DFT-HSE06 gives Cd3SSeTe [P3m1] a computed energy gap of 0.92 eV. r²SCAN+D4 predicts that a sheet of δ-GaSe [P63mc] (2 layers) has a computed energy gap of 1.94 eV. In the lab, GaSe (P63mc) shows a band gap of 2.3 eV (film, 3 layers, 77 K, scanning tunnelling spectroscopy). r²SCAN+rVV10 gives a 2D sheet of rhombohedral Sb2S3 [R-3m, rhombohedral] (2-layer stack) a computed energy gap of 0.62 eV. Measurements on bulk Sb2S3 (orthorhombic, Pnma) find a band gap of 1.72 eV (298 K, direct). DFT (LDA) gives a 2D sheet of hexagonal BN [P-6m2, hexagonal] (4-layer stack) a computed energy gap of 4.17 eV. Measurements on BN (P-6m2) find an optical gap of 5.83 eV (film, 1 layer, UV-vis absorption).